Calculations on tetragonal In16Cd7ReGe8As32 [I-42m, #121] with r²SCAN+rVV10 yield a density of 5.68 g/cm³, an energy above competing phases of 55 meV/atom, a cohesive energy of 3.16 eV/atom and a states at Fermi level of 0.11 per eV per atom.
With the study of doping limits (r²SCAN, against HSE06's band edges), we obtain for tetragonal ordered ZnSn0.5Si0.5As2 [I-4, #82] a n-type doping limit below the conduction-band bottom of 0.187 eV and a p-type doping limit above the valence-band top of -0.21 eV.
With DFT-r2SCAN, we obtain for MnPt4Zn3 [I4/mmm] an energy of the cheapest swap of two unlike atoms of 0.07 eV.
Calculations on monoclinic Sn3SrS4 [P2_1/m, #11] (nonmagnetic calculation) with HSE06+D3 yield a computed least direct gap of 1.07 eV and a density of 5.09 g/cm³.
Calculations on tetragonal BeZnGe2N4 [I-4, #82] with MS2 yield a magnetic moment of 0.00 μB/atom.
With DFT-HSE06, we obtain for tetragonal lead(II,IV) oxide a computed band gap of 2.08 eV. When Pb3O4 (P42/mbc) is measured, the band gap is 2.1 eV (diffuse reflectance spectroscopy).
Calculations on Na6LiBa2 [P-3m1] with r²SCAN+rVV10 yield a formation energy of 0.02 eV/atom.
With DFT-HSE06, we obtain for B-tantala a volume of 12.0 Å³/atom. Experiment gives Ta2O5 (Pmmm) a volume of 12.73 Å³/atom (diffraction).
With r²SCAN+rVV10, we obtain for orthorhombic Ba3As2 (barium arsenide) [Pnma, #62] a density of 5.04 g/cm³ and a cohesive energy of 3.90 eV/atom. Measurements on Ba3As2 (phase not stated) find a density of 4.1 g/cm³ (288 K).
With DFT-r2SCAN, we obtain for monoclinic Sc6SeS5 [C2/m, #12] a density of 3.88 g/cm³, an energy above competing phases of 31 meV/atom, a cohesive energy of 5.51 eV/atom and a states at Fermi level of 0.47 per eV per atom.
With r²SCAN+rVV10, we obtain for the (100) surface of tetragonal Al2HgTe4 [I-4, #82] a semilocal electron affinity of 4.46 eV and a semilocal ionisation energy of 5.99 eV.
Calculations on triclinic AlSb2Se2Cl4 [P-1, #2] with DFT-HSE06 yield a computed band gap of 1.58 eV.